formula, space group, theory, remark, highest Γ-point phonon frequency [cm-1], measured
SnPbTe2, "P4/mmm, No. 123", PBEsol, without LO-TO splitting, 87, "Pb0.5Sn0.5Te (alloy, cubic rocksalt, Fm-3m): highest zone-centre phonon = 29.04 cm⁻¹ (5 K, inelastic neutron scattering)"